Calculated properties

According to r²SCAN+D3(BJ), Te [Pm-3m] has a volume per atom of 31.8 Å³ per atom. In the lab, Te (P3121) shows a volume of 34.00 Å³/atom (diffraction).
According to PET-OMat-S (machine-learned potential), Ir3CuAl12 [Pmm2] has a volume per atom of 15.6 Å³ per atom.
At the PET-OMat-S (machine-learned potential) level, kieserite-type MgH2SeO5 [C2/c] (+1.5% uniaxial strain along [010]) shows a volume per atom of 11.4 Å³ per atom.
At the PBE+D3(BJ) level, SnSi4C7 [P-6] shows a volume per atom of 13.2 Å³ per atom.
According to DFT-r2SCAN, Sc8InGaAl2N12 [P-1] (-3% biaxial strain parallel to (001)) has a volume per atom of 10.3 Å³ per atom.
At the rev-vdW-DF2 level, 2H-CuAlO2 shows a volume per atom of 10.2 Å³ per atom. In the lab, it shows a volume of 9.99 Å³/atom (diffraction).
At the GFN1-xTB (tight binding) level, RuCo3Si8 [C2/m] shows a volume per atom of 14.4 Å³ per atom.
At the MACE-MPA-0 (machine-learned potential) level, Zr2Ti3N5 [R-3m] (-1.5% biaxial strain in the (0001) plane) shows a volume per atom of 10.4 Å³ per atom.
According to DFT-PBEsol, K4CuP2 [R-3m] has a volume per atom of 32.4 Å³ per atom.
At the DFT-PBEsol level, Ni7Si4 [P-6m2] (-1.5% biaxial strain parallel to (0001)) shows a volume per atom of 10.9 Å³ per atom.
According to DFT (LDA), SiO2 [C2/c] (remark: doubtful: it relaxed to a cell whose proportions differ from the given one's by over 8%) has a volume per atom of 12.2 Å³ per atom. In experiments on it, the volume is 17.22 Å³/atom (diffraction).
At the PBE+U level, LaYNi2O6 [Pmc21] shows a volume per atom of 11.4 Å³ per atom.
According to DFT-PBE, MgZn2O3 [P3m1] (+0.75% biaxial strain parallel to (0001)) has a volume per atom of 12.4 Å³ per atom.
According to DFT (LDA), A15 V3Si [Pm-3n] (+1% biaxial strain in the (111) plane) has a volume per atom of 12.4 Å³ per atom. Measurements on unstrained V3Si (Pm-3n) find a volume of 13.03 Å³/atom (diffraction).
According to DFT-PBEsol, TiCrCSi [R3m] (uniaxially strained by -4.5% along [0001]) has a volume per atom of 11.4 Å³ per atom.
At the r²SCAN+D3(BJ) level, WMo3Se3Te5 [Pm] (+3% biaxial strain parallel to (001)) shows a volume per atom of 24.4 Å³ per atom.
According to DFT-r2SCAN, ZnAl2Se4 [I-4] (uniaxially strained by -2% along [001]) has a volume per atom of 24.1 Å³ per atom. Experimentally, unstrained ZnAl2Se4 (I-4) has a volume of 23.58 Å³/atom (diffraction).
According to PET-MAD-S 1.6 (machine-learned potential), Cd4S3Te [P3m1] (-3.6% biaxial strain parallel to (0001)) has a volume per atom of 26.5 Å³ per atom.
According to PET-OMat-S (machine-learned potential), Hf2RuNb2N5 [R3m] has a volume per atom of 11.0 Å³ per atom.
At the DFT (LDA) level, AsTe [Fm-3m] (-0.5% biaxial strain parallel to (001)) shows a volume per atom of 24.2 Å³ per atom.
At the DFT (LDA) level, wurtzite BN shows a volume per atom of 5.7 Å³ per atom. Experiment gives BN (F-43m) a volume of 5.91 Å³/atom (diffraction).
According to PET-OMat-S (machine-learned potential), PdNi3Ge2Si2 [Pm] (uniaxially strained by -1% along [100]) has a volume per atom of 13.7 Å³ per atom.
At the DFT-PBEsol level, cubic Ba2BiTaO6 [Fm-3m] (uniaxially strained by +3% along [111]) shows a volume per atom of 15.8 Å³ per atom.
At the SevenNet-l3i5 (machine-learned potential) level, TiNiAl2 [P3m1] shows a volume per atom of 14.9 Å³ per atom.